Crystal, Space group, System, Functional, Remark, Result, measured
TaNb3P4, C2, -, WC, -, calculated band gap E_g 0.00 eV, -
Ni₃Ag₃Sn₂, Pmm2, -, PET-OMat-S (machine-learned potential), without LO-TO splitting, highest Γ-point phonon frequency 199 cm⁻¹, -
Be₂SnSe₆O, -, nanosheet, PBEsol+D3(BJ), -, IP 6.08 eV, -
TlBiSSe, C2/m, -, PBE, -, E_form -0.43 eV/atom, -
η-AuSn₄, Ccce, +0.75% biaxial strain in the (010) plane, r²SCAN, -, unit-cell parameter a 6.541 Å; b lattice parameter 11.93 Å; c 6.584 Å; mass per unit volume 8.686 g/cm^3; ⟨d_NN⟩ 2.901 Å; shortest Sn–neighbor distance in the first coordination shell 2.901 Å, "AuSn4 (Ccce): a = 6.547, b = 11.757, c = 6.496 Å (X-ray diffraction, on the paper's own axes); unstrained AuSn4 (Aea2): density 8.931 g/cm³ (297.8 K, specific gravity of alloy at this composition)"
aluminum nitride, -, "nanosheet, +1.6% uniaxial strain along a shortest lattice vector, other dimensions held", PBEsol, -, IP 5.41 eV, -
B₁₃Ge₂, R-3m, -, r²SCAN, -, unit-cell parameter a 6.291 Å; c 12.24 Å; mass per unit volume 3.394 g/cm^3; ⟨d_NN⟩ 1.798 Å, -
cobalt difluoride, P4₂/mnm, -3.6% biaxial strain in the (001) plane, PBE, -, maximum local spin moment 2.585 μB; strain-induced change in total energy 15.57 meV per atom; direction-averaged in-plane stress σ_ip (positive for tension) -5.560 GPa, "unstrained CoF2 (P42/mnm): ordered moment 2.57 μB (for Co, at a low temperature)"
YLuTa2O8, C2, +2% uniaxial strain along [010], PBEsol, -, conduction-band effective mass 1.43 m_e, -
hcp strontium, -, -, RPBE, -, "near-Fermi-level density of states (DOS, window half-width ≈ 0.2 eV) 1.409 states/eV per atom; average Fermi velocity 2.886 10⁵ m/s", -
ordered CdS₀.₆Se₀.₄, Cm, "+3% biaxial strain in the (001) plane, other dimensions held", r²SCAN, -, hole eff. mass (directional harmonic avg.) 0.299 m_e, -
WMoSe4, -, "sheet, +1% biaxial strain in its plane", HSE06, -, E_vac − E_CBM 3.65 eV, -